Within r2SCAN meta-GGA, Ho3Mg3Pd3H (Amm2, orthorhombic) (remark: 4f levels left out) is found to have a calculated band gap of 0.0 eV.
Within r²SCAN+rVV10, Rb2CuSb (Cmcm) is found to have a calculated band gap of 1.5 eV.
Within r²SCAN+rVV10, B7O9F3 (P1, triclinic) (no spin) is found to have a calculated band gap of 7.5 eV.
Within HSE06 hybrid DFT, Lu3SeSF5 (R3m, rhombohedral) is found to have a calculated band gap of 3.3 eV.
RbSnBSe3 (Cm, monoclinic) was studied in HSE06 hybrid DFT, where its calculated band gap equals 2.8 eV.
rubidium perchlorate (I4_1/amd, tetragonal) was studied in PBE0, where its calculated band gap equals 8.3 eV.
Hg2GeSe4 (I-4, tetragonal) was studied in HSE06 hybrid DFT, where its calculated band gap equals 1.2 eV. Experimentally, Hg2GeSe4 (I-4) has a band gap of 1.17 eV (powder, UV-vis diffuse reflectance).
MnFeRuSb (F-43m, cubic) was studied in r2SCAN meta-GGA, where its calculated band gap equals 0.0 eV.